[PET-OMat-S (machine-learned potential)] ScAlN2 [R-3m, no. 166], ε_biax = +2% in the (11-20) plane: cell volume per atom = 10 Å^3/atom
[LAK] titanium dioxide-II [Pbcn, no. 60] (remark: doubtful: it includes the strain energy of another functional's geometry): E − E(P21/c) = -56.00 meV/atom
[r²SCAN] cubic strontium fluoride [Fm-3m, no. 225], +1% biaxial strain parallel to (110), zero out-of-plane strain: computed band-gap energy = 7.5 eV
[PET-OMat-S (machine-learned potential)] HfWN2 [P-6, no. 174] (remark: without LO-TO splitting): maximum zone-center phonon frequency (no LO-TO splitting) = 676 cm^-1
[PBE] WFeB [Pnma, no. 62]: largest local magnetic moment (spin contribution) = 1.250 μ_B [measured: ordered moment 0.8 μB (for Fe, 8 K, neutron powder diffraction)]
[LDA] GeSn4C [Imm2, no. 44]: cell volume per atom = 25 Å^3/atom
[PBEsol] NaSr2SiI [P4mm], -1% uniaxial strain along [001]: cell volume per atom = 42 Å^3/atom
[PBE] Ga3AlAs4 [P3m1, no. 156], -1.5% axial strain in the [0001] direction: cell volume per atom = 23 Å^3/atom
[PW91] L10 PtZn [P4/mmm, no. 123]: DOS within ~0.2 eV of EF = 0.227 states/eV per atom, mean carrier speed at the Fermi energy = 11.02 10⁵ m/s
[PET-OMat-S+D3(BJ) (machine-learned potential)] BiSbTe3 [Cm, no. 8]: lowest zone-center optical phonon frequency (negative if imaginary) = 41.10 cm^-1
[r²SCAN] TiFe3O6 [R3, no. 146]: DOS within ~0.2 eV of EF = 0.367 states/eV per atom, spin polarization around the Fermi energy = -28.82 %, largest local magnetic moment (spin contribution) = 3.945 μ_B
[GLLB-SC] InPS4 [I-4, no. 82], ε_biax = -1.5% in the (100) plane: computed min. direct gap = 4.083 eV [measured: unstrained InPS4 (I-4): band gap 3.44 eV]
[LDA] Mg3Sb2As2P2 [Cmm2]: DOS within ~0.2 eV of EF = 0.243 states/eV per atom
[r²SCAN] ZrTi5N6 [C2/m], +2.4% uniaxial strain along [010]: computed band-gap energy = 0.0 eV
[PBEsol] CsNaNb2O6 [P4/mmm, no. 123] (remark: without LO-TO splitting): maximum zone-center phonon frequency (no LO-TO splitting) = 796 cm^-1
[r²SCAN] VNbO4 [Pmma, no. 51]: cell volume per atom = 18 Å^3/atom
[SevenNet-l3i5 (machine-learned potential)] Ni4GeSn [P-6m2, no. 187]: formation energy from the elements = -0.2 eV per atom
[GFN1-xTB (tight binding)] gallium arsenide, +1.6% axial strain in the [110] direction: lowest zone-center optical phonon frequency (negative if imaginary) = 206.3 cm^-1
[PET-OMAD-S+D3(BJ) (machine-learned potential)] CsRbSn2Cl6 [P4/mmm, no. 123] (remark: without LO-TO splitting): maximum zone-center phonon frequency (no LO-TO splitting) = 253 cm^-1
[r2SCAN+rVV10] TiMo3Se8 [Imm2, no. 44]: ρ_calc = 6.374 g/cm3, avg. NN distance rNN = 2.532 Å, unit cell dimension a = 3.341 Å, b = 25.91 Å, c lattice constant = 5.823 Å, Ti-site bond length averaged over the 6 nearest neighbours = 2.551 Å
[PBEsol] SnReSe4 [P2/m, no. 10] (remark: doubtful: the run may have ended in a false, metastable or unconverged electronic or spin state): net magnetic moment μ = 0.1 Bohr magnetons per atom
[PBEsol] half-Heusler MnPtSb: DOS within ~0.2 eV of EF = 0.308 states/eV per atom, mean carrier speed at the Fermi energy = 6.964 10⁵ m/s, spin polarization around the Fermi energy = 67.67 %, largest local magnetic moment (spin contribution) = 3.768 μ_B [measured: ordered moment 4.02 μB (for Mn, XMCD sum rules)]
[SCAN] BaPbHf2O6 [Pmm2, no. 25]: CBM effective mass = 0.93 m_0
[PBE] Ru2NiAg [R-3m, no. 166], in the Ru2NiCu lattice: computed band-gap energy = 0.0 eV